When cubic Cu₄I₃Cl (P-43m, No. 215) is calculated with B3LYP, the calculated band gap E_g is 2.82 eV.
When tetragonal Li₂CaPbO₄ (I-42m, No. 121) is calculated with MACE-MPA-0 (machine-learned potential) (remark: without LO-TO splitting), the highest phonon wavenumber at q = 0 (without LO–TO splitting) is 504 cm⁻¹.
We ran PBEsol+D3(BJ) on rhombohedral KLaS₂ (R-3m, No. 166) (+3% biaxial strain parallel to (0001)) and found that its cell volume per atom is 27.7 Å³/atom. In the lab, unstrained KLaS2 (R-3m) shows a volume of 28.79 Å³/atom (300 K, diffraction).
When hexagonal LaCl3 (P63/m) (-1.5% biaxial strain in the (0001) plane) is calculated with PET-OMat-S (machine-learned potential), the elastic strain energy is 1.715 meV per atom and the avg. in-plane stress (+ = tension) is -0.669 GPa.